| compound | space group | system | theory | remark | calculated band gap [eV] | expt. |
|---|---|---|---|---|---|---|
| tetragonal Ti2NbWCo2 | I4/mmm | - | DFT-HSE06 | - | 0.00 | - |
| orthorhombic ScOCl | Pmmn | nanosheet, 2 layers thick | HSE06+D3 | - | 6.05 | - |
| Ba4Ca5Se3Te6 | C2 | - | evGW0@PBEsol | - | 2.71 | - |
| monoclinic HfZrTi2C2N2 | C2/m | - | DFT-HSE06 | - | 0.00 | - |
| AuAsTe | - | (010) film, about 8 Å thick (on the ordered crystal's own axes), with Bi for the outermost As | DFT-HSE06 | - | 0.00 | - |
| 2H-WTe2 | P63/mmc | sheet, 2 layers | rev-vdW-DF2 | - | 1.02 | WTe2 (Pmn21): band gap = 0.07 eV (nanostructure, 1 layer, micro-focus laser ARPES at 30-40 K) |
| orthorhombic MnFeAl2 | Cmcm | (110) slab, d_slab = 4.1 Å | DFT-HSE06 | - | 0.00 | - |
| monoclinic La2Pd2Au3 | C2/m | (001) slab, d_slab = 13.4 Å | HSEsol | - | 0.00 | - |
| tetragonal V5RhPt4 | P4/mmm | (110) slab, d_slab = 3.8 Å | DFT-HSE06 | - | 0.00 | - |
| Ag2Cu7Al3 | Imm2 | (010) surface, 11.1 Å film | r2SCAN+D3(BJ)-ATM | - | 0.00 | - |
| monoclinic Sn2InSbTe5 | P2_1 | - | optPBE-vdW | doubtful: the k-points may have missed a band edge, or a crossing of bands | 0.81 | - |
| monoclinic Y6PSe3S2 | C2/m | (010) slab, d_slab = 17.7 Å | HISS | - | 0.00 | - |